Crystal & Space group & System & lab value & Theory & Remark & Result \\
\hline
Ti2Au3 & C2/m & - & - & HSEsol & - & net magnetic moment 0.52 μB/atom \\
KAlSe$_2$ & I4/mcm & - & - & PET-OMAD-S (machine-learned potential) & without LO-TO splitting & highest zone-center phonon frequency 394 cm-1 \\
Ti3MoAl4 & C2/m & - & - & PET-OMAD-S (machine-learned potential) & - & lowest optical phonon at the zone centre (negative if imaginary) 117.7 cm⁻¹ \\
Ga5AlP4As2 & P3m1 & - & - & DFT (PBEsol) & - & formation energy -0.24 eV/atom \\
MoMnFeAl & P4mm & +2.4% biaxial strain in the (100) plane & - & MS1 & - & volume 12.9 Å³/atom \\
Ta$_2$Pt$_3$ & I4/mmm & - & - & PET-OMat-S (machine-learned potential) & - & formation energy -0.62 eV/atom \\
SrSnSSe & P4/mmm & in the SrPbSSe lattice & - & r2SCAN meta-GGA & - & calculated band gap 0.35 eV \\
Ca$_2$In$_2$S$_5$ & P$\bar{3}$m1 & +0.8% equibiaxial strain in (0001) & - & PET-MAD-S 1.6+D3(BJ) (machine-learned potential) & without LO-TO splitting & highest zone-center phonon frequency 402 cm-1 \\
RbKInF$_5$ & Pmmm & - & - & r2SCAN meta-GGA & - & mean electron effective mass 0.63 m_e \\
B$_3$N$_2$As & R32 & - & - & rev-vdW-DF2 & - & formation energy -0.54 eV/atom \\
M-type lutetium orthotantalate & - & -1.6% equibiaxial strain in (001) & unstrained LuTaO4 (P2/c): volume 11.92 Å³/atom (diffraction) & r2SCAN+SOC & - & volume 11.6 Å³/atom \\
SrCaMgN$_6$C$_6$O$_6$ & R3 & - & - & DFT (PBEsol) & - & bulk modulus 71 GPa \\